Pt2Pd2Mg (Immm, no. 71)
functional: hybrid DFT (HSE06)
ΔEf: -0.47 eV/atom

CaSr3Zn2 (P4mm)
functional: SevenNet-0 (machine-learned potential)
ΔEf: -0.15 eV/atom

SrAgO2 (C2/m, no. 12)
functional: DFT (LDA)
ΔEf: -1.78 eV/atom

Sn3CdSSe3 (R3m, no. 160)
functional: DFT (r2SCAN)
ΔEf: -0.47 eV/atom

WCo2B4 (Immm, no. 71)
functional: BEEF-vdW
ΔEf: -0.34 eV/atom

BeZnSi2P4 (I-4)
functional: DFT (LDA)
remark: doubtful: it includes the strain energy of another functional's geometry
ΔEf: -0.35 eV/atom

RuSn2 (I4/mcm, no. 140)
functional: DFT-PBEsol
ΔEf: -0.19 eV/atom

MgAs2O6 (P-31m, no. 162)
functional: RPA@r2SCAN
ΔEf: -1.90 eV/atom

hafnium silicate (P2_1/m, no. 11)
functional: hybrid DFT (HSE06)
remark: doubtful: it includes the strain energy of another functional's geometry
ΔEf: -3.17 eV/atom
experiment: HfSiO4 (I41/amd): formation enthalpy = -2050 kJ/mol (powder, 298 K, drop solution calorimetry)

BaAgSi3 (I4mm, no. 107)
functional: SevenNet-0 (machine-learned potential)
ΔEf: -0.20 eV/atom

Ag3TaSSe3 (R3m)
functional: BLYP
remark: doubtful: it includes the strain energy of another functional's geometry
ΔEf: -0.51 eV/atom

SrPbTe2 (R-3m, no. 166)
functional: PET-OMat-S (machine-learned potential)
ΔEf: -1.06 eV/atom

MgZn2O3 (P-3m1, no. 164)
functional: SevenNet-l3i5 (machine-learned potential)
ΔEf: -1.77 eV/atom

LiIrS2 (P-3m1, no. 164)
functional: DFT (r2SCAN)
ΔEf: -0.91 eV/atom

Al4SiO8 (C2/m)
functional: r2SCAN+D3(BJ)-ATM
remark: doubtful: it includes the strain energy of another functional's geometry
ΔEf: -3.21 eV/atom

Cu2ZnSiS4 (Pc)
functional: hybrid DFT (HSE06)
ΔEf: -0.71 eV/atom

RhAsS (P2_13, no. 198)
functional: r2SCAN+rVV10
remark: doubtful: it includes the strain energy of another functional's geometry
ΔEf: -0.79 eV/atom

TaSi7C2Ge6 (Imm2, no. 44)
functional: DFT (r2SCAN)
ΔEf: 0.47 eV/atom

MgScCu2 (P63/mmc)
functional: DFT-PBEsol
ΔEf: -0.19 eV/atom

Mg3SnSe4 (Cmmm, no. 65)
functional: DFT (LDA)
remark: doubtful: it includes the strain energy of another functional's geometry
ΔEf: -1.02 eV/atom

Fe5Ge (P-3m1)
functional: revTPSS
remark: doubtful: it includes the strain energy of another functional's geometry
ΔEf: -0.12 eV/atom

Rb2NaIrO6 (Fm-3m, no. 225)
functional: SevenNet-0 (machine-learned potential)
ΔEf: -0.98 eV/atom

bismuth chromite (R3c, no. 161)
functional: DFT (r2SCAN)
ΔEf: -1.84 eV/atom

TiSi3C4 (R3m, no. 160)
functional: revTPSS
remark: doubtful: it includes the strain energy of another functional's geometry
ΔEf: -0.25 eV/atom